Simulation summary

Pd in Fm-3m / DFT-PBEsol / elastic stiffness coefficient c44: 79.06 GPa / Poisson's ratio (Hill): 0.378 / longitudinal acoustic velocity (polycrystalline average): 4.787 km s⁻¹ / isotropic aggregate VS: 2.120 km s⁻¹ / θD^el: 291.6 K [experimental value: C44 71.37 GPa (single crystal, 293 K, ultrasonic), Poisson's ratio 0.3893 (cubic, 298 K), longitudinal speed of sound 4540 m/s (fcc, 293 K), transverse speed of sound 2.005 km/s (cubic, 0 K), Debye temperature 283 K (fcc, 0 K, calorimetric)]
AgAu3 in Pm-3m, on the lattice of CuAu3 / DFT-PBEsol / calculated electronic band gap: 0.00 eV
wurtzite HgSe in P63mc / DFT-PBE (remark: without LO-TO splitting) / highest optical phonon frequency at Γ: 163 cm^-1 [experimental value: HgSe (F-43m): highest zone-centre phonon 132 cm⁻¹ (far-infrared reflectivity)]
Fe2Co3Pt3 in P4mm, #99, +0.5% uniaxial strain along [100] / DFT-PBEsol / lattice parameter c: 7.169 Å / crystal density: 14.45 g/cm3 / mean nearest-neighbour (NN) spacing: 2.511 Å / shortest Fe nearest-neighbour distance: 2.446 Å / longest center-to-vertex distance in the Fe coordination polyhedron: 2.790 Å / mean ε_trans: -0.189 %
sellaite (MgF2) / DFT-HSE06 / calculated electronic band gap: 9.15 eV [experimental value: band gap 12.0 eV]
Ga3P2As in P-4m2, #115, +0.75% uniaxial strain along [100] / DFT-PBEsol / strain energy Es: 0.421 meV atom⁻¹ / uniaxial tensile stress (negative in compression): 0.957 GPa
ordered W0.5Mo0.5O3 in Cmcm, #63, -4.5% biaxial strain in the (001) plane / DFT-PBE / mean atomic volume: 13.4 Å^3/atom
AuSbS2 in C2/c, #15, on the lattice of AgSbS2 / DFT-HSE06 / calculated electronic band gap: 1.61 eV
Ag2CuSn in Pmm2, #25, +1.6% biaxial strain in the (001) plane / DFT-PBE / mean atomic volume: 18.5 Å^3/atom
ordered KCl0.75Br0.25 in R-3m, #166, +1% biaxial strain in the (0001) plane / DFT-r2SCAN / electron effective mass m*: 0.43 m₀
Ni / DFT-PBE / net magnetization: 0.63 Bohr magnetons per atom [experimental value: saturation moment per atom 0.6 μB (fcc)]
Sc2AlBiO6 in R3, #146, -1% biaxial strain in the (0001) plane / DFT-PBEsol / strain energy Es: 2.669 meV atom⁻¹ / avg. in-plane stress (+ = tension): -3.665 GPa
1T-TiSe2, -0.8% biaxial strain in the (0001) plane / rev-vdW-DF2 / cell length a: 3.492 Å / lattice parameter c: 6.011 Å / crystal density: 5.383 g/cm3 / mean nearest-neighbour (NN) spacing: 2.549 Å / shortest Se nearest-neighbour distance: 2.549 Å / longest center-to-vertex distance in the Se coordination polyhedron: 2.549 Å [experimental value: unstrained TiSe2 (P-3m1): a = 3.536, c = 6.021 Å (powder X-ray diffraction); unstrained TiSe2 (hexagonal, P-3m1): density 5.26 g/cm³]
Sr2ZrPbO6 in P4mm, #99, on the lattice of Sr2ZrTiO6 / DFT-PBE (remark: doubtful) / hole eff. mass (directional harmonic avg.): 0.874 m₀
ordered W0.25Mo0.75S1.25Se0.75 in Cm, #8, +0.75% biaxial strain in the (100) plane / PBE+D3(BJ) / cell length a: 25.25 Å / b-axis lattice constant: 3.222 Å / lattice parameter c: 5.577 Å / crystal density: 6.520 g/cm3 / mean nearest-neighbour (NN) spacing: 2.437 Å / shortest S nearest-neighbour distance: 2.402 Å
LiFeWO4 in P4322, #95 / DFT-r2SCAN / net magnetization: 0.43 Bohr magnetons per atom
Ba2SnPbO6 in I4/m, #87 / DFT-PBEsol / mean atomic volume: 14.8 Å^3/atom
ordered Mg0.875Zn0.125O in Cmmm, #65 / DFT-PBEsol / cell length a: 5.964 Å / b-axis lattice constant: 8.438 Å / lattice parameter c: 5.964 Å / crystal density: 4.022 g/cm3 / mean nearest-neighbour (NN) spacing: 2.096 Å
2H-GaAs, +6.75% shear strain between [11-20] and [1-100] / DFT-r2SCAN / mean nearest-neighbour (NN) spacing: 2.429 Å / shortest As nearest-neighbour distance: 2.429 Å / longest center-to-vertex distance in the As coordination polyhedron: 2.480 Å
Li3IrMn2O6 in C2/m, #12 / PBE+U / mean atomic volume: 9.8 Å^3/atom
Pb2TiSnO6 in I4/m, #87 / DFT-PBE / E_f: -1.87 eV/atom
SnReS4 in P-6m2, #187 / LAK (remark: doubtful: it includes the strain energy of another functional's geometry) / E_f: -0.18 eV/atom
Eu2Ni2In in P4/mbm, #127 / PBE+U / largest local spin magnetic moment μ_spin: 6.730 μ_B
In3GaSe3S, sheet, -2.4% biaxial strain in its plane / revPBE+D3(BJ) / ionisation energy: 5.75 eV
cubic BAs in F-43m, #216 / GW (G₀W₀@LDA) / calculated minimum direct band gap: 4.201 eV [experimental value: smallest direct gap 4.12 eV (zinc blende, 300 K, spectroscopic ellipsometry)]
Sb2SeTe2, sheet, +1.5% uniaxial strain along a shortest lattice vector, other dimensions held / WC (remark: doubtful) / ionisation energy: 4.88 eV
GeScSbS4 in I-4m2, #119 / DFT (LDA) / mean atomic volume: 20.8 Å^3/atom
ordered Sn0.5Ge0.5O2 in Cmmm, #65, +3% biaxial strain in the (010) plane, other dimensions held / DFT-PBE (remark: without LO-TO splitting) / highest optical phonon frequency at Γ: 692 cm^-1
VOCl in Pmmn, -2.4% biaxial strain in the (001) plane / rev-vdW-DF2 / DOS within ~0.2 eV of EF: 0.849 states/eV per atom / spin polarization around the Fermi energy: 100 % / largest local spin magnetic moment μ_spin: 1.867 μ_B / strain energy Es: 10.68 meV atom⁻¹ / avg. in-plane stress (+ = tension): -4.202 GPa [experimental value: unstrained VOCl (Pmmn): ordered moment 1.3 μB (for V, 2 K, neutron powder diffraction)]
In3AlNAs3 in P3m1 / HSE03 / calculated electronic band gap: 0.00 eV
rhombohedral BaTiO3 in R3m, #160, -2% biaxial strain in the (0001) plane / MACE-MPA-0 (machine-learned potential) / mean atomic volume: 13.0 Å^3/atom [experimental value: unstrained BaTiO3 (R3m): volume 12.84 Å³/atom (diffraction)]
cristobalite-type BAsO4 in I-4 / CHGNet 0.3.0 (machine-learned potential) / lowest Γ-point phonon frequency excluding acoustic modes (imaginary reported as negative): 170.4 cm^-1